Relaxed structures from a DFT study of interstitial Fe in HfO2 (Pca21)

They can include metastable forms and reference structures, such as a clean host or a free molecule. Learned potentials proposed many of the starting structures, and made any amorphous part.

A periodic cell (FeHf32O64, atomic moments summing to 1.9 μB), relaxed in r2SCAN with forces of up to 0.23 eV/Å left:
97
Lattice="10.4923 0 0 5.2462 -10.0601 0 5.2462 0 -10.1175" pbc="T T T"
Hf 13.282 -6.229 -10.113
Hf 18.55 -6.226 -10.115
O 14.523 -9.872 -8.866
O 19.796 -9.921 -8.897
O 11.946 -5.16 -8.869
O 17.168 -5.233 -8.863
O 14.553 -4.851 -8.865
O 9.281 -4.823 -8.882
O 6.671 -0.162 -8.863
O 11.866 -0.234 -8.873
O 11.342 -7.728 -8.511
O 16.416 -7.875 -8.358
O 8.588 -7.209 -8.297
O 13.849 -7.203 -8.313
O 5.973 -2.876 -8.339
O 11.192 -2.871 -8.297
O 8.568 -2.172 -8.314
O 13.829 -2.194 -8.336
Hf 12.969 -8.885 -7.584
Hf 18.049 -8.91 -7.564
Hf 15.576 -6.197 -7.599
Hf 10.366 -6.089 -7.591
Hf 7.705 -3.869 -7.602
Hf 12.968 -3.849 -7.586
Hf 5.083 -1.239 -7.582
Hf 10.306 -1.189 -7.6
Fe 9.942 -8.524 -7.414
O 9.033 -9.943 -6.34
O 14.318 -9.88 -6.333
O 6.475 -5.228 -6.335
O 11.736 -5.212 -6.314
O 9.1 -4.818 -6.334
O 14.342 -4.849 -6.333
O 6.469 -0.234 -6.321
O 11.654 -0.206 -6.312
O 7.139 -7.895 -5.774
O 12.445 -7.894 -5.779
O 9.795 -7.188 -5.761
O 15.044 -7.206 -5.792
O 7.164 -2.875 -5.793
O 12.412 -2.859 -5.782
O 4.538 -2.217 -5.793
O 9.787 -2.18 -5.778
Hf 8.053 -6.209 -5.071
Hf 13.307 -6.206 -5.057
Hf 5.433 -3.881 -5.059
Hf 8.045 -1.193 -5.066
Hf 10.713 -8.901 -5.006
Hf 15.888 -8.892 -5.043
Hf 10.676 -3.853 -5.048
Hf 13.287 -1.197 -5.044
O 9.3 -9.901 -3.8
O 14.537 -9.896 -3.804
O 6.676 -5.235 -3.798
O 11.921 -5.226 -3.797
O 14.546 -4.859 -3.799
O 9.291 -4.85 -3.803
O 6.687 -0.194 -3.789
O 11.914 -0.201 -3.804
O 5.957 -7.907 -3.253
O 8.596 -7.223 -3.287
O 13.843 -7.219 -3.267
O 5.963 -2.869 -3.261
O 11.21 -2.87 -3.253
O 3.34 -2.195 -3.252
O 8.585 -2.197 -3.262
O 11.231 -7.88 -3.226
Hf 7.718 -8.898 -2.559
Hf 12.965 -8.89 -2.519
Hf 5.09 -6.218 -2.53
Hf 10.323 -6.207 -2.533
Hf 7.705 -3.872 -2.53
Hf 12.956 -3.876 -2.526
Hf 5.087 -1.192 -2.528
Hf 10.324 -1.194 -2.537
O 9.085 -9.886 -1.278
O 14.335 -9.895 -1.29
O 6.454 -5.227 -1.265
O 11.706 -5.234 -1.273
O 3.839 -4.862 -1.276
O 9.072 -4.865 -1.27
O 1.229 -0.219 -1.283
O 6.463 -0.195 -1.278
O 7.187 -7.894 -0.798
O 4.533 -7.229 -0.751
O 12.418 -7.908 -0.713
O 9.784 -7.214 -0.741
O 1.928 -2.872 -0.727
O 7.163 -2.855 -0.739
O 4.544 -2.175 -0.725
O 9.789 -2.199 -0.744
Hf 5.457 -8.902 -0.053
Hf 10.653 -8.901 -0.024
Hf 5.433 -3.85 -0.008
Hf 10.672 -3.876 -0.016
Hf 2.795 -1.179 -0.006
Hf 8.049 -1.179 -0.01

A periodic cell (FeHf64O128, charge +2), relaxed in r2SCAN:
193
Lattice="0 10.0601 10.1175 0 10.0601 -10.1175 -10.4923 10.0601 0" pbc="T T T"
O -6.469 15.29 -8.852
O -1.099 10.251 -8.831
O -3.827 14.882 -8.837
O -7.163 17.939 -8.319
O -1.863 12.79 -8.222
Hf -0.217 8.758 -7.573
Hf -5.471 13.955 -7.574
Hf -8.051 16.267 -7.602
Hf -3.093 11.237 -7.529
Fe -0.627 11.475 -7.361
O -9.72 20.321 -6.513
O -1.706 10.193 -6.394
O -4.062 14.909 -6.316
O -6.696 15.304 -6.31
O -6.81 20.228 -6.291
O -0.691 12.84 -5.906
O -8.653 17.395 -5.864
O -0.749 7.892 -5.779
O -3.43 12.277 -5.763
O -6.002 12.931 -5.789
O -3.343 17.265 -5.778
O -5.944 17.918 -5.755
O -8.556 22.329 -5.722
Hf -7.726 13.918 -5.053
Hf -2.486 13.927 -5.064
Hf -10.347 16.268 -5.05
Hf -2.516 8.874 -5.027
Hf -5.172 11.266 -4.997
Hf -5.077 16.243 -5.038
Hf -7.619 18.849 -4.934
Hf -10.293 21.403 -4.833
O -9.033 19.974 -3.864
O -1.212 5.226 -3.79
O -3.846 9.893 -3.782
O -6.483 10.235 -3.766
O -1.202 10.218 -3.807
O -9.095 14.912 -3.793
O -3.827 14.881 -3.792
O -6.464 15.272 -3.779
O -1.228 15.268 -3.803
O -3.814 19.934 -3.775
O -6.405 20.28 -3.753
O -9.085 24.965 -3.784
O -1.848 12.851 -3.354
O -1.92 7.873 -3.256
O -7.16 12.903 -3.267
O -9.754 17.296 -3.284
O -1.919 17.939 -3.253
O -7.133 22.97 -3.254
O -4.546 12.245 -3.217
O -4.533 17.249 -3.246
O -7.125 17.911 -3.201
O -9.727 22.337 -3.128
Hf -0.187 3.85 -2.524
Hf -2.805 6.202 -2.52
Hf -5.431 8.877 -2.506
Hf -0.184 8.871 -2.524
Hf -8.045 11.227 -2.535
Hf -2.81 11.238 -2.52
Hf -5.432 13.918 -2.503
Hf -0.189 13.963 -2.496
Hf -8.058 16.229 -2.503
Hf -2.802 16.265 -2.524
Hf -5.369 18.931 -2.486
Hf -7.986 21.3 -2.494
O -1.429 5.207 -1.265
O -4.042 9.873 -1.257
O -1.421 10.249 -1.278
O -9.3 14.906 -1.261
O -4.048 14.918 -1.262
O -6.676 15.275 -1.252
O -1.426 15.276 -1.269
O -9.279 19.929 -1.303
O -4.024 19.935 -1.253
O -9.285 24.959 -1.258
O -6.666 10.255 -1.244
O -6.646 20.297 -1.249
O -0.729 2.846 -0.723
O -3.338 7.203 -0.718
O -5.95 7.883 -0.716
O -0.724 7.888 -0.741
O -8.578 12.242 -0.743
O -3.337 12.242 -0.731
O -5.965 12.924 -0.706
O -0.725 12.92 -0.728
O -8.598 17.267 -0.726
O -3.345 17.286 -0.729
O -5.959 17.95 -0.693
O -0.723 17.945 -0.723
O -8.559 22.269 -0.681
O -3.344 22.288 -0.701
O -5.974 22.967 -0.738
O -8.582 27.325 -0.718
Hf -10.287 11.218 -0.074
Hf -2.465 3.848 -0.012
Hf -5.075 6.205 0.006
Hf -7.698 8.888 0.016
Hf -2.473 8.9 0.005
Hf -5.084 11.232 0.012
Hf -7.704 13.914 0.012
Hf -2.464 13.912 0.02
Hf -10.332 16.287 -0.005
Hf -5.091 16.265 0.019
Hf -2.463 18.934 0.004
Hf -7.72 18.951 0.001
Hf -10.333 21.293 -0.009
Hf -5.113 21.287 -0.018
Hf -7.709 23.97 0.014
Hf -10.329 26.317 -0.009
O -1.244 5.213 1.246
O -9.111 19.926 1.249
O -9.023 9.918 1.25
O -3.844 9.87 1.276
O -6.438 10.263 1.3
O -1.231 10.253 1.255
O -9.084 14.936 1.263
O -3.849 14.904 1.265
O -6.471 15.278 1.27
O -1.22 15.279 1.262
O -3.883 19.908 1.267
O -6.491 20.32 1.273
O -9.093 24.963 1.265
O -9.775 12.352 1.732
O -4.559 7.2 1.816
O -1.936 7.883 1.798
O -4.551 12.248 1.801
O -7.19 12.924 1.812
O -1.94 12.926 1.82
O -9.823 17.256 1.815
O -4.57 17.257 1.818
O -1.942 17.932 1.781
O -7.21 17.951 1.801
O -9.825 22.296 1.801
O -4.64 22.345 1.757
O -7.209 23.004 1.829
O -9.784 27.31 1.765
Hf -0.146 4.023 2.511
Hf -2.828 6.224 2.535
Hf -5.445 8.882 2.546
Hf -0.201 8.895 2.53
Hf -2.822 11.242 2.541
Hf -5.43 13.917 2.535
Hf -0.188 13.919 2.537
Hf -8.048 16.281 2.546
Hf -2.829 16.25 2.532
Hf -5.49 18.923 2.539
Hf -8.083 21.302 2.529
Hf -8.031 11.25 2.563
O -1.429 5.205 3.79
O -4.108 9.897 3.809
O -1.463 10.242 3.795
O -9.299 14.931 3.807
O -4.055 14.907 3.796
O -6.673 15.276 3.797
O -1.437 15.295 3.798
O -9.343 19.949 3.788
O -4.233 19.975 3.828
O -6.761 20.306 3.814
O -9.305 25.01 3.798
O -0.731 7.887 4.341
O -5.962 12.896 4.32
O -0.726 12.931 4.342
O -8.606 17.275 4.337
O -3.371 17.288 4.312
O -6.006 17.927 4.332
O -8.619 22.317 4.335
O -3.342 12.238 4.353
Hf -2.472 8.888 5.069
Hf -5.077 11.255 5.103
Hf -7.687 13.934 5.082
Hf -2.464 13.92 5.065
Hf -10.332 16.295 5.086
Hf -5.093 16.271 5.063
Hf -7.737 18.945 5.071
Hf -10.348 21.303 5.063
O -1.219 10.25 6.333
O -3.838 14.911 6.328
O -6.452 15.283 6.333
O -9.1 19.937 6.317
O -4.527 12.238 6.882
O -1.924 12.924 6.871
O -9.793 17.261 6.877
O -4.537 17.28 6.857
O -7.172 17.945 6.878
O -9.794 22.292 6.879
Hf -0.187 8.882 7.586
Hf -2.786 11.24 7.602
Hf -5.416 13.926 7.601
Hf -8.035 16.269 7.606
O -9.278 19.918 8.83
O -1.409 10.247 8.871
O -4.03 14.89 8.867
O -6.657 15.276 8.859

A periodic cell (FeHf64O128, charge +4, atomic moments summing to 1.9 μB), relaxed in r2SCAN:
193
Lattice="0 10.0601 10.1175 0 10.0601 -10.1175 -10.4923 10.0601 0" pbc="T T T"
O -3.823 14.92 -8.852
O -1.033 10.151 -8.806
O -6.442 15.309 -8.841
O -1.904 12.878 -8.344
O -7.113 17.962 -8.286
Hf -5.418 13.922 -7.577
Hf -8.023 16.254 -7.569
Hf -2.807 11.262 -7.529
Hf -0.266 8.774 -7.439
O -9.342 20.017 -6.423
O -1.483 10.209 -6.267
O -4.041 14.914 -6.316
O -6.672 15.289 -6.315
O -3.366 12.238 -5.759
O -5.963 12.925 -5.77
O -0.768 12.903 -5.789
O -8.642 17.31 -5.833
O -3.349 17.288 -5.8
O -5.957 17.927 -5.792
O -0.766 7.843 -5.719
O -8.697 22.362 -5.567
Hf -2.525 8.863 -5.006
Hf -5.101 11.242 -5.037
Hf -7.695 13.911 -5.05
Hf -2.467 13.927 -5.043
Hf -10.32 16.224 -5.023
Hf -5.073 16.262 -5.049
Hf -7.702 18.912 -5.04
Hf -10.432 21.3 -4.998
O -1.211 5.219 -3.777
O -3.87 9.868 -3.775
O -1.254 10.229 -3.765
O -9.08 14.908 -3.787
O -3.858 14.889 -3.776
O -6.455 15.272 -3.799
O -1.234 15.276 -3.781
O -9.11 19.924 -3.843
O -3.852 19.941 -3.791
O -6.471 20.311 -3.815
O -9.101 24.956 -3.78
O -6.482 10.253 -3.732
O -1.902 12.898 -3.277
O -9.771 17.269 -3.253
O -7.153 17.947 -3.277
O -7.147 22.979 -3.273
O -1.925 7.887 -3.215
O -4.536 12.23 -3.227
O -7.152 12.915 -3.235
O -4.537 17.266 -3.25
O -1.932 17.947 -3.244
O -9.833 22.25 -3.176
Hf -8.111 11.224 -2.651
Hf -2.764 11.223 -2.556
Hf -5.394 13.928 -2.571
Hf -0.19 3.865 -2.521
Hf -2.785 6.203 -2.503
Hf -5.402 8.853 -2.528
Hf -0.163 8.892 -2.52
Hf -0.174 13.903 -2.502
Hf -8.042 16.298 -2.543
Hf -2.804 16.271 -2.522
Hf -5.406 18.965 -2.522
Hf -8.045 21.292 -2.536
O -1.406 5.218 -1.254
O -4.01 9.863 -1.257
O -9.279 14.922 -1.264
O -6.615 15.28 -1.294
O -1.406 15.302 -1.258
O -9.259 19.918 -1.277
O -4.04 19.934 -1.251
O -6.65 20.314 -1.273
O -9.277 24.963 -1.262
O -6.865 10.317 -1.176
O -1.396 10.259 -1.245
O -4.053 14.88 -1.242
O -3.211 12.314 -0.794
O -8.597 27.301 -0.783
O -0.661 2.869 -0.713
O -3.328 7.217 -0.721
O -5.967 7.912 -0.731
O -0.67 7.886 -0.725
O -8.534 12.335 -0.749
O -0.665 12.955 -0.685
O -8.543 17.239 -0.709
O -3.321 17.261 -0.709
O -5.94 17.942 -0.734
O -0.721 17.941 -0.734
O -8.543 22.297 -0.73
O -3.333 22.323 -0.74
O -5.942 22.992 -0.707
O -6.013 12.749 -0.604
Hf -2.451 3.858 0.012
Hf -5.047 6.192 0.007
Hf -2.376 8.856 0.023
Hf -2.388 13.979 0.021
Hf -7.74 14.161 -0.047
Hf -10.327 16.286 0.029
Hf -5.037 16.302 0.011
Hf -2.434 18.944 0.02
Hf -7.675 18.954 0.003
Hf -10.283 21.304 0.005
Hf -5.057 21.306 0.02
Hf -7.695 23.98 0.012
Hf -10.326 26.327 -0.019
Hf -7.689 8.68 0.071
Hf -10.366 11.261 0.061
Hf -4.668 11.267 0.082
Fe -7.237 11.455 0.213
O -8.536 10.375 1.044
O -6.126 10.225 1.143
O -1.2 5.211 1.274
O -3.608 9.946 1.313
O -1.102 10.249 1.299
O -9.052 14.933 1.287
O -3.799 14.922 1.281
O -6.443 15.206 1.26
O -1.172 15.316 1.29
O -9.014 19.953 1.263
O -3.756 19.964 1.29
O -6.409 20.298 1.277
O -9.071 25.03 1.275
O -7.209 12.712 1.541
O -9.667 27.533 1.666
O -4.5 7.245 1.775
O -1.865 7.862 1.796
O -4.425 12.305 1.83
O -1.872 12.937 1.795
O -9.762 17.272 1.812
O -4.536 17.263 1.818
O -7.138 17.93 1.809
O -1.924 17.914 1.836
O -9.743 22.322 1.807
O -4.532 22.308 1.825
O -7.153 22.997 1.817
O -9.794 12.273 1.912
Hf -2.781 6.212 2.539
Hf -0.135 8.887 2.546
Hf -0.151 13.913 2.538
Hf -5.348 13.954 2.539
Hf -5.406 18.951 2.55
Hf -8.019 21.306 2.544
Hf -0.201 3.873 2.564
Hf -5.349 8.868 2.581
Hf -2.68 11.287 2.624
Hf -8.043 16.308 2.578
Hf -2.792 16.253 2.56
Hf -8.065 11.413 2.917
O -1.428 5.223 3.811
O -4.041 9.909 3.812
O -6.691 10.174 3.766
O -1.4 10.232 3.839
O -9.284 14.9 3.811
O -4.058 14.874 3.809
O -6.635 15.262 3.791
O -1.417 15.267 3.819
O -9.275 19.938 3.794
O -4.072 19.934 3.824
O -6.666 20.309 3.826
O -9.278 24.974 3.799
O -6.175 12.757 4.084
O -0.71 7.883 4.349
O -0.745 12.879 4.307
O -3.355 17.246 4.345
O -5.969 17.939 4.345
O -3.378 12.273 4.367
O -8.583 17.259 4.355
O -8.588 22.289 4.372
Hf -2.45 8.87 5.093
Hf -5.081 11.233 5.072
Hf -2.448 13.921 5.101
Hf -7.699 13.998 5.119
Hf -10.351 16.271 5.087
Hf -5.079 16.273 5.069
Hf -7.698 18.935 5.064
Hf -10.338 21.279 5.054
O -3.835 14.926 6.331
O -6.458 15.277 6.322
O -9.107 19.91 6.301
O -1.221 10.261 6.359
O -4.548 12.256 6.832
O -1.912 12.924 6.885
O -9.792 17.268 6.873
O -4.539 17.288 6.86
O -7.153 17.949 6.879
O -9.795 22.31 6.862
Hf -0.187 8.892 7.616
Hf -2.801 11.231 7.604
Hf -5.412 13.913 7.625
Hf -8.051 16.253 7.576
O -1.456 10.273 8.907
O -4.029 14.914 8.86
O -6.657 15.293 8.856
O -9.38 20.007 8.857

A periodic cell (FeHf64O128, atomic moments summing to 2 μB), relaxed in r2SCAN with forces of up to 0.12 eV/Å left:
193
Lattice="0 10.0601 10.1175 0 10.0601 -10.1175 -10.4923 10.0601 0" pbc="T T T"
O -1.242 10.264 -8.852
O -3.831 14.91 -8.856
O -6.45 15.277 -8.861
O -9.202 19.726 -8.758
O -1.933 12.936 -8.284
O -7.161 17.925 -8.287
Hf -0.212 8.854 -7.568
Hf -2.792 11.229 -7.588
Hf -5.413 13.92 -7.593
Hf -8.051 16.253 -7.578
O -1.427 10.235 -6.314
O -4.035 14.905 -6.326
O -6.656 15.276 -6.33
O -9.31 19.925 -6.275
O -3.325 12.232 -5.773
O -5.944 12.916 -5.792
O -0.713 12.922 -5.771
O -8.567 17.254 -5.759
O -3.326 17.268 -5.781
O -5.947 17.945 -5.766
O -8.596 22.31 -5.76
O -0.718 7.867 -5.742
Hf -5.066 11.24 -5.063
Hf -7.689 13.917 -5.064
Hf -2.45 13.916 -5.054
Hf -5.068 16.26 -5.053
Hf -2.457 8.875 -5.046
Hf -10.314 16.248 -5.048
Hf -7.701 18.948 -5.043
Hf -10.324 21.307 -5.037
O -1.185 5.204 -3.779
O -3.834 9.875 -3.8
O -6.456 10.245 -3.81
O -1.208 10.247 -3.791
O -9.059 14.902 -3.785
O -3.826 14.905 -3.796
O -6.448 15.28 -3.804
O -1.206 15.281 -3.792
O -9.07 19.942 -3.777
O -3.823 19.936 -3.792
O -6.444 20.315 -3.794
O -9.07 24.969 -3.791
O -4.523 12.234 -3.251
O -7.131 12.909 -3.282
O -1.901 12.918 -3.256
O -9.78 17.279 -3.255
O -7.156 22.981 -3.254
O -1.915 7.893 -3.228
O -4.535 17.268 -3.247
O -7.153 17.966 -3.241
O -1.909 17.95 -3.246
O -9.784 22.297 -3.231
Hf -8.056 11.235 -2.624
Hf -2.767 11.228 -2.552
Hf -0.154 3.832 -2.495
Hf -2.785 6.202 -2.517
Hf -5.416 8.881 -2.52
Hf -0.158 8.902 -2.527
Hf -5.404 13.915 -2.536
Hf -0.162 13.926 -2.519
Hf -8.048 16.298 -2.549
Hf -2.789 16.267 -2.53
Hf -5.405 18.959 -2.524
Hf -8.031 21.301 -2.521
O -1.412 5.216 -1.255
O -3.981 9.843 -1.278
O -6.632 10.29 -1.285
O -1.39 10.264 -1.266
O -4.024 14.911 -1.27
O -9.289 14.977 -1.267
O -6.627 15.349 -1.297
O -1.404 15.294 -1.266
O -9.273 19.939 -1.261
O -4.028 19.942 -1.267
O -6.65 20.32 -1.268
O -9.276 24.972 -1.263
O -8.675 12.435 -0.915
O -3.283 12.258 -0.759
O -0.712 2.846 -0.695
O -3.318 7.199 -0.709
O -5.957 7.896 -0.723
O -0.692 7.9 -0.723
O -0.686 12.937 -0.711
O -5.939 12.954 -0.714
O -8.561 17.277 -0.709
O -3.316 17.275 -0.725
O -5.933 17.976 -0.705
O -0.698 17.957 -0.708
O -8.565 22.297 -0.716
O -3.329 22.297 -0.721
O -5.946 22.983 -0.725
O -8.591 27.335 -0.715
Hf -2.443 3.849 0.011
Hf -5.073 6.211 0.001
Hf -7.712 8.897 0.046
Hf -2.423 8.882 -0.002
Hf -4.901 11.228 0.015
Hf -2.43 13.942 0
Hf -7.695 14.123 -0.024
Hf -10.334 16.291 0.015
Hf -5.04 16.299 -0.006
Hf -7.688 18.96 0.003
Hf -2.44 18.971 0.003
Hf -10.31 21.303 0.005
Hf -5.07 21.3 0.003
Hf -7.689 23.982 0
Hf -10.314 26.333 0.018
Hf -10.25 11.227 0.064
Fe -7.37 11.601 0.17
O -1.204 5.224 1.271
O -3.776 9.877 1.277
O -6.412 10.207 1.262
O -1.185 10.247 1.267
O -9.083 14.925 1.275
O -3.837 14.903 1.259
O -6.458 15.316 1.253
O -1.218 15.271 1.262
O -9.066 19.94 1.259
O -3.84 19.93 1.262
O -6.449 20.316 1.261
O -9.074 24.941 1.262
O -4.534 7.209 1.811
O -1.901 7.878 1.802
O -4.506 12.241 1.812
O -7.176 12.916 1.792
O -1.908 12.914 1.797
O -9.781 17.275 1.814
O -4.538 17.262 1.812
O -1.929 17.936 1.805
O -7.165 17.964 1.822
O -9.781 22.291 1.819
O -4.535 22.295 1.806
O -7.155 22.979 1.804
O -9.829 12.211 1.86
O -9.826 27.242 1.869
Hf -0.185 3.864 2.55
Hf -2.792 6.203 2.53
Hf -0.164 8.89 2.532
Hf -5.427 13.913 2.525
Hf -0.168 13.916 2.527
Hf -2.8 16.254 2.538
Hf -5.412 18.953 2.526
Hf -8.031 21.298 2.528
Hf -5.412 8.869 2.559
Hf -8.118 11.166 2.567
Hf -2.763 11.243 2.556
Hf -8.043 16.293 2.555
O -1.417 5.219 3.798
O -4.036 9.878 3.798
O -6.668 10.233 3.799
O -1.409 10.237 3.795
O -9.29 14.913 3.799
O -4.044 14.895 3.789
O -6.662 15.272 3.782
O -1.415 15.272 3.798
O -9.274 19.928 3.78
O -4.041 19.933 3.791
O -6.653 20.306 3.786
O -9.281 24.944 3.802
O -0.701 7.886 4.339
O -5.952 12.912 4.323
O -0.714 12.903 4.316
O -8.573 17.263 4.348
O -3.33 17.259 4.339
O -5.95 17.937 4.332
O -8.562 22.283 4.338
O -3.319 12.232 4.353
Hf -7.681 18.942 5.047
Hf -10.324 21.288 5.033
Hf -2.444 8.881 5.072
Hf -5.073 11.238 5.064
Hf -7.695 13.917 5.063
Hf -2.439 13.915 5.073
Hf -10.323 16.269 5.075
Hf -5.068 16.26 5.061
O -1.199 10.25 6.317
O -3.818 14.91 6.321
O -6.445 15.279 6.317
O -9.081 19.921 6.296
O -9.784 22.3 6.802
O -4.529 12.242 6.864
O -1.901 12.919 6.88
O -9.785 17.27 6.875
O -4.533 17.269 6.87
O -7.156 17.95 6.862
Hf -0.169 8.897 7.604
Hf -2.781 11.235 7.597
Hf -5.411 13.92 7.591
Hf -8.043 16.277 7.602
O -1.406 10.241 8.845
O -4.037 14.909 8.849
O -6.656 15.287 8.847
O -9.257 19.969 8.838

A periodic cell (FeHf64O128, charge -2), relaxed in r2SCAN:
193
Lattice="0 10.0601 10.1175 0 10.0601 -10.1175 -10.4923 10.0601 0" pbc="T T T"
O -1.24 10.268 -8.88
O -3.846 14.905 -8.854
O -6.461 15.287 -8.86
O -9.216 19.728 -8.787
O -1.952 12.955 -8.268
O -7.165 17.959 -8.292
Hf -0.201 8.883 -7.585
Hf -2.784 11.226 -7.612
Hf -5.416 13.92 -7.603
Hf -8.054 16.274 -7.586
O -1.415 10.249 -6.331
O -4.048 14.906 -6.328
O -6.663 15.281 -6.33
O -9.279 19.946 -6.316
O -3.317 12.234 -5.78
O -5.941 12.917 -5.811
O -8.567 17.268 -5.776
O -3.336 17.26 -5.785
O -5.947 17.965 -5.791
O -0.702 7.879 -5.741
O -0.709 12.94 -5.744
O -8.575 22.301 -5.705
Hf -2.441 8.888 -5.055
Hf -5.067 11.242 -5.072
Hf -7.692 13.908 -5.067
Hf -2.458 13.915 -5.051
Hf -5.085 16.268 -5.062
Hf -7.704 18.977 -5.09
Hf -10.298 21.308 -5.068
Hf -10.305 16.257 -5.032
O -6.438 10.22 -3.862
O -1.163 5.184 -3.769
O -3.824 9.872 -3.808
O -1.203 10.249 -3.804
O -9.036 14.898 -3.778
O -3.835 14.907 -3.797
O -6.445 15.271 -3.801
O -1.206 15.275 -3.797
O -9.076 19.933 -3.799
O -3.839 19.923 -3.806
O -6.462 20.313 -3.819
O -9.064 24.959 -3.795
O -4.527 12.229 -3.251
O -7.119 12.877 -3.324
O -4.553 17.261 -3.255
O -7.169 17.95 -3.261
O -1.938 17.927 -3.286
O -1.915 7.882 -3.24
O -1.916 12.923 -3.247
O -9.779 17.269 -3.247
O -9.802 22.28 -3.218
O -7.174 22.988 -3.232
Hf -8.074 11.216 -2.609
Hf -2.779 11.228 -2.552
Hf -0.12 3.793 -2.458
Hf -2.779 6.189 -2.511
Hf -5.425 8.88 -2.535
Hf -0.161 8.891 -2.543
Hf -5.445 13.912 -2.528
Hf -0.166 13.92 -2.531
Hf -8.034 16.259 -2.497
Hf -2.804 16.264 -2.529
Hf -5.434 18.944 -2.542
Hf -8.045 21.302 -2.537
O -6.636 10.183 -1.374
O -3.985 9.848 -1.277
O -1.395 10.261 -1.278
O -4.038 14.887 -1.265
O -9.334 15.004 -1.263
O -6.647 15.265 -1.265
O -1.417 15.281 -1.274
O -9.283 19.935 -1.28
O -4.061 19.931 -1.276
O -6.667 20.309 -1.287
O -9.287 24.952 -1.265
O -1.435 5.2 -1.248
O -8.728 12.488 -1.078
O -0.716 2.839 -0.673
O -3.319 7.193 -0.705
O -5.962 7.871 -0.734
O -0.706 7.896 -0.732
O -3.283 12.254 -0.746
O -5.964 12.888 -0.716
O -0.693 12.934 -0.715
O -8.575 17.288 -0.704
O -3.341 17.264 -0.736
O -5.957 17.947 -0.727
O -0.728 17.924 -0.736
O -8.568 22.287 -0.717
O -3.333 22.284 -0.721
O -5.953 22.978 -0.722
O -8.609 27.318 -0.738
Fe -7.425 11.514 -0.099
Hf -2.446 3.833 0.011
Hf -5.085 6.211 -0.004
Hf -7.753 8.927 0.006
Hf -2.437 8.885 -0.013
Hf -4.94 11.246 0.023
Hf -2.439 13.94 -0.001
Hf -10.339 16.276 0.01
Hf -5.076 16.261 -0.011
Hf -7.696 18.955 -0.004
Hf -2.444 18.965 -0.015
Hf -10.32 21.299 -0.014
Hf -5.075 21.294 -0.012
Hf -7.699 23.98 -0.006
Hf -10.315 26.334 0.003
Hf -10.105 11.236 0.07
Hf -7.705 13.91 0.171
O -6.483 10.304 1.187
O -1.204 10.25 1.247
O -9.08 19.94 1.236
O -3.845 19.928 1.249
O -6.454 20.312 1.24
O -1.235 5.239 1.272
O -3.811 9.87 1.278
O -9.14 14.91 1.3
O -3.827 14.913 1.266
O -6.447 15.329 1.286
O -1.216 15.271 1.26
O -9.073 24.944 1.263
O -4.548 7.218 1.814
O -1.917 7.886 1.8
O -4.55 12.247 1.831
O -1.921 12.917 1.798
O -9.777 17.276 1.813
O -4.538 17.265 1.808
O -1.923 17.941 1.798
O -7.17 17.965 1.822
O -9.793 22.295 1.798
O -4.541 22.292 1.796
O -7.158 22.979 1.792
O -9.823 27.254 1.848
O -9.865 12.219 1.925
O -7.215 13.161 2.188
Hf -2.812 6.206 2.521
Hf -5.442 8.905 2.522
Hf -0.173 8.885 2.514
Hf -2.782 11.246 2.548
Hf -8.065 11.301 2.45
Hf -0.169 13.924 2.526
Hf -8.038 16.271 2.547
Hf -2.791 16.27 2.537
Hf -5.41 18.953 2.518
Hf -8.038 21.296 2.503
Hf -0.206 3.885 2.562
Hf -5.396 13.96 2.595
O -6.645 10.277 3.749
O -9.274 19.928 3.745
O -1.429 5.229 3.799
O -4.034 9.875 3.785
O -1.416 10.235 3.765
O -9.284 14.921 3.806
O -4.006 14.926 3.821
O -1.404 15.283 3.802
O -6.623 15.354 3.831
O -4.033 19.943 3.777
O -6.656 20.318 3.754
O -9.284 24.955 3.803
O -0.704 7.89 4.327
O -0.718 12.902 4.296
O -8.574 17.269 4.336
O -3.323 17.28 4.335
O -5.926 17.967 4.334
O -8.568 22.292 4.292
O -3.307 12.231 4.351
O -5.877 12.976 4.447
Hf -2.461 8.882 5.044
Hf -7.676 13.92 5.043
Hf -7.678 18.95 5.029
Hf -10.323 21.28 5.005
Hf -5.069 11.237 5.063
Hf -2.419 13.918 5.087
Hf -10.318 16.272 5.072
Hf -5.065 16.281 5.083
O -1.221 10.245 6.277
O -3.807 14.901 6.332
O -6.437 15.279 6.339
O -9.102 19.896 6.259
O -9.808 22.295 6.725
O -7.155 17.926 6.828
O -4.545 12.22 6.883
O -1.909 12.908 6.888
O -9.797 17.25 6.865
O -4.525 17.256 6.882
Hf -0.201 8.889 7.563
Hf -2.79 11.221 7.59
Hf -5.417 13.912 7.587
Hf -8.045 16.27 7.596
O -1.455 10.192 8.795
O -9.325 19.898 8.772
O -4.051 14.903 8.851
O -6.669 15.273 8.852
